Calculated properties

monoclinic ordered PbSn0.5Ge0.5Cl4 (Pm) by revTPSS (remark: doubtful) => electron band mass 1.05 mₑ
ThCr2Si2-type BaPd2As2 (I4/mmm) by DFT (PBEsol) => formation enthalpy -0.76 eV per atom
pyrite-type tin(IV) oxide (Pa-3) by r2SCAN+rVV10 => longitudinal sound speed in the polycrystalline material 7.254 km/s, shear sound speed (polycrystalline) 3.993 km/s, Debye temperature from elastic wave velocities 595.0 K; vs experimental value: SnO2 (P42/mnm): longitudinal speed of sound 6.91 km/s (polycrystal, ultrasonic); SnO2 (rutile, P42/mnm): transverse speed of sound 3.75 km/s (polycrystal), Debye temperature 563 K
monoclinic ordered Sn0.25Ge0.75 (Cc) by GFN1-xTB (tight binding) => mixing energy relative to Sn and Ge in the Ia-3 structure -185.8 meV atom⁻¹